Computed values

GGA-PBEsol run on RuNi3CuAl5 (P4mm), +2.4% shear strain between [100] and [001] finished: calculated VBM–CBM gap = 0.0 eV
HSE06 run on Ga2NP (P3m1), on the lattice of Al2NP finished: calculated VBM–CBM gap = 0.0 eV
HSE06 run on Sn3ZnO4, freestanding sheet finished: calculated VBM–CBM gap = 3.5 eV
r²SCAN run on TaLuO4 (I-4m2) finished: calculated VBM–CBM gap = 3.1 eV
r²SCAN run on NbTi3Hf2N6 (C2/m), +2% biaxial strain in the (001) plane finished: calculated VBM–CBM gap = 0.0 eV
PBE0@PBE run on GaInAl2O6 (P-3m1) finished: calculated VBM–CBM gap = 5.3 eV
r²SCAN run on Ti2PbBaO6 (P4mm), on the lattice of SrPbTi2O6 finished: calculated VBM–CBM gap = 1.8 eV
PBE+D3(BJ) run on Cd4Te3Se (P-43m), -3% biaxial strain in the (111) plane finished: calculated VBM–CBM gap = 0.5 eV
r²SCAN run on MoReO6 (P4mm), +3% uniaxial strain along [100], other dimensions held finished: calculated VBM–CBM gap = 0.0 eV
GGA-PBEsol run on Ru2TaTi (P4/mmm), +0.5% uniaxial strain along [001] finished: calculated VBM–CBM gap = 0.0 eV
GGA-PBEsol run on Al2GaIn3Sb6 (Cm), -0.8% biaxial strain in the (100) plane (remark: doubtful: the gap is so narrow that the bands may be crossed or inverted) finished: calculated VBM–CBM gap = 0.1 eV
GGA-PBE run on FeCoO4, sheet finished: calculated VBM–CBM gap = 0.0 eV
GGA-PBE run on Zn2Mg3O5 (C2/m), +1.5% uniaxial strain along [001] finished: calculated VBM–CBM gap = 2.4 eV
r²SCAN run on CrN (Fm-3m), on the lattice of NbN finished: calculated VBM–CBM gap = 0.0 eV
r2SCAN+D3(BJ) run on Al2LuLaO6 (I-42m), at 1.5 GPa finished: calculated VBM–CBM gap = 4.4 eV
GGA-PBEsol run on Li2MgMnPd4 (R-3m), -3.6% biaxial strain in the (0001) plane, other dimensions held finished: calculated VBM–CBM gap = 0.0 eV
TASK run on NaCl-type SnTe, at 1.5 GPa finished: calculated VBM–CBM gap = 0.3 eV; vs measured: SnTe (rock salt, Fm-3m) at ambient pressure: band gap = 0.18 eV
GGA-PBE run on In6P4SbAs (C2), +1.8% shear strain between [100] and [010] finished: calculated VBM–CBM gap = 0.0 eV
r²SCAN run on In2GaSbAs2 (P3m1) finished: calculated VBM–CBM gap = 0.0 eV
r²SCAN run on La2ScAlO6 (P4/mmm), at 4 GPa finished: calculated VBM–CBM gap = 3.4 eV
HSE06@PBE run on AlGa2InS6 (R3) finished: calculated VBM–CBM gap = 2.1 eV
HSE06@PBE run on BiSbTe3 (P3m1) finished: calculated VBM–CBM gap = 0.5 eV
GGA-PBEsol run on NbWN2Br2 (P-6m2) finished: calculated VBM–CBM gap = 0.0 eV
GGA-PBE run on TiHfB2 (R-3m) finished: calculated VBM–CBM gap = 0.0 eV
GGA-PBE run on valentinite (Sb2O3) finished: calculated VBM–CBM gap = 1.9 eV; vs measured: optical gap = 3.3 eV (orthorhombic)
GGA-PBEsol run on Cu5Mg3 (C222), +1% uniaxial strain along [001] finished: calculated VBM–CBM gap = 0.0 eV
GGA-PBEsol run on Al3SbAs2 (I-4m2) finished: calculated VBM–CBM gap = 1.1 eV
HSE06 run on Ga2TeSe, freestanding sheet finished: calculated VBM–CBM gap = 2.0 eV
GW (G0W0 from PBE) run on Al2Ga2InYP6 (Cm), -2.4% biaxial strain in the (010) plane finished: calculated VBM–CBM gap = 1.9 eV
GW (G0W0 from LDA) run on TiCaO3 (Pm-3m), on the lattice of SrTiO3 finished: calculated VBM–CBM gap = 3.3 eV; vs measured: unstrained TiCaO3 (Pnma): band gap = 3.5 eV (powder)
B3LYP run on In2AlScO6 (R3), -1.2% biaxial strain in the (10-10) plane finished: calculated VBM–CBM gap = 4.6 eV
HSE06 run on MoWSe2Te2 (P3m1) finished: calculated VBM–CBM gap = 0.8 eV